Calculated properties

According to r2SCAN+D3(BJ)-ATM, Ba2CuO2F (R-3m, no. 166) (biaxial ε∥ = -1%, (0001) plane) has a calculated smallest direct gap of 2.596 eV. At the HSE06 level, LiNbO3-type magnesium titanium trioxide (R3c, no. 161) (+1% uniaxial deformation along [11-20]) shows a calculated smallest direct gap of 5.299 eV. In the lab, unstrained MgTiO3 (geikielite, R-3) shows a band gap of 3.7 eV. At the HSE06+D3(BJ) level, BaBi2O4 (C2/m, no. 12) (under an applied pressure of 1.5 GPa) shows a calculated smallest direct gap of 3.614 eV. According to r2SCAN, NaAgYInI6 (R3, no. 146) has a calculated smallest direct gap of 2.741 eV. At the CAM-B3LYP level, Sn2TiS2Se4 (P-3m1, no. 164) (biaxial ε∥ = +1.5%, (0001) plane) shows a calculated smallest direct gap of 3.442 eV. At the HSE06 level, Cd2PbS2Te (I-4m2, no. 119) (fixed Cd2HgS2Te cell) shows a calculated smallest direct gap of 1.629 eV. According to rev-vdW-DF2, SnC (tin monocarbide) (R3m, no. 160) has a calculated smallest direct gap of 0.757 eV. According to HSE06, CaZn2As2 (P-3m1) has a calculated smallest direct gap of 1.248 eV. According to SCAN+rVV10, In2ZrF6 (C2/m) (+2% uniaxial strain along [100], other dimensions held) has a calculated smallest direct gap of 3.420 eV. At the evGW0@r2SCAN level, Ge4S3Te (C2/m) (remark: doubtful: the gap is so narrow that the bands may be crossed or inverted) shows a calculated smallest direct gap of 0.123 eV. At the GW (G0W0 from r2SCAN) level, Li2Tl2STe3 (C2, no. 5) (biaxial ε∥ = +1%, (001) plane) shows a calculated smallest direct gap of 1.518 eV. According to HSE06, chalcopyrite magnesium silicon arsenide (biaxial ε∥ = +1.5%, (001) plane) has a calculated smallest direct gap of 1.679 eV, an energy relative to the unstrained cell of 2.399 meV/atom and a mean in-plane stress, positive in tension of 1.080 GPa. Measurements on unstrained MgSiAs2 (I-42d) find an optical gap of 1.83 eV (at an unstated temperature).